Computed values

Calculations on rhombohedral InTi₄N₅ (No. 166) with DFT (r2SCAN) yield a volume per atom of 11.0 Å³ per atom. Calculations on HgI2 (P-3m1) with r²SCAN+rVV10 yield a volume per atom of 36.2 Å³ per atom. In experiments on HgI2 (P42/nmc), the volume is 39.46 Å³/atom (diffraction). With DFT (r2SCAN), we obtain for rhombohedral Ba₂ThZr₄N₈ (No. 166) a volume per atom of 15.1 Å³ per atom. Calculations on V7Cr3B16 (Pmm2) with DFT (r2SCAN) yield a volume per atom of 8.0 Å³ per atom. With DFT (r2SCAN), we obtain for tetragonal NiMnTi₂N₄ (No. 123) a volume per atom of 9.3 Å³ per atom. With DFT (r2SCAN), we obtain for rhombohedral CaMo₄Au₂ (No. 166) a volume per atom of 18.9 Å³ per atom. Calculations on orthorhombic Ba₂CuTe₃ (No. 63) with DFT (r2SCAN) yield a volume per atom of 37.4 Å³ per atom. Calculations on tetragonal Ta₂VBi (No. 129) with r²SCAN+rVV10 yield a volume per atom of 20.9 Å³ per atom. With r²SCAN+rVV10, we obtain for orthorhombic Na₄AlNH₄ (No. 44) a volume per atom of 13.4 Å³ per atom. Calculations on monoclinic Sr₂VO₄F (No. 14) with DFT (r2SCAN) yield a volume per atom of 16.1 Å³ per atom. With r²SCAN+rVV10, we obtain for monoclinic Ag₂Be₂SnS₅ (No. 10) a volume per atom of 18.1 Å³ per atom. Calculations on tetragonal Ag₂ZrGa (No. 139) with DFT (r2SCAN) yield a volume per atom of 18.1 Å³ per atom. Calculations on monoclinic Sn₂VO₄F (No. 14) with r²SCAN+rVV10 yield a volume per atom of 15.8 Å³ per atom. Calculations on orthorhombic MgAl₂S₄ (No. 31) with DFT (r2SCAN) yield a volume per atom of 22.1 Å³ per atom. In experiments on MgAl2S4 (Pnma), the volume is 19.10 Å³/atom (diffraction). With DFT (r2SCAN), we obtain for orthorhombic Li₆TiSi (No. 63) a volume per atom of 17.7 Å³ per atom. With DFT (r2SCAN), we obtain for CuNiMoO5 (C2/c) a volume per atom of 12.1 Å³ per atom. Calculations on hexagonal NbPd₃Te₃ (No. 193) with r²SCAN+rVV10 yield a volume per atom of 22.8 Å³ per atom. With DFT (r2SCAN), we obtain for CaZnSnN2 (R-3m) a volume per atom of 15.6 Å³ per atom. Calculations on rhombohedral Li₄MnTiTa₃S₉ (No. 160) with r²SCAN+rVV10 yield a volume per atom of 15.9 Å³ per atom. Calculations on monoclinic VSiF₇ (No. 15) with r²SCAN+U+rVV10 yield a volume per atom of 12.1 Å³ per atom. Calculations on trigonal Ge₂Sb₂Te₂Se₃ (No. 164) with vdW-DF3-opt2 yield a volume per atom of 26.9 Å³ per atom. With DFT (r2SCAN), we obtain for orthorhombic Co₅Ir₂Ga (No. 65) a volume per atom of 12.5 Å³ per atom. Calculations on tetragonal MnGe (No. 123) with DFT (r2SCAN) yield a volume per atom of 15.2 Å³ per atom. Calculations on monoclinic CoNi₃Si₂ (No. 11) with DFT (r2SCAN) yield a volume per atom of 10.6 Å³ per atom.